Computed values

La2TiO5 [Pnma], +2.4% [100] uniaxial strain / PET-OMat-S+D3(BJ) (machine-learned potential) / volume per atom: 15.5 A^3/atom; vs experiment: unstrained La2TiO5 (Pnma): volume = 15.32 Å³/atom (diffraction)
Ti3Zn [Pmm2], -1.5% biaxial strain parallel to (001) / PBEsol / calculated Eg: 0.00 eV
TaTiRu2 [P4/mmm], shear strain of +4.5% between the [110] and [001] directions / MACE-MPA-0 (machine-learned potential) / elastic strain energy: 6.647 meV atom⁻¹ / σ_shear: 3.150 GPa
GaAl3N4 [P3m1], +1.6% uniaxial strain along [0001] / LDA (VWN) / calculated Eg: 3.37 eV; vs experiment: GaAl3N4 (alloy, P63mc): band gap = 5.2 eV (film, doped, 295 K, photoluminescence)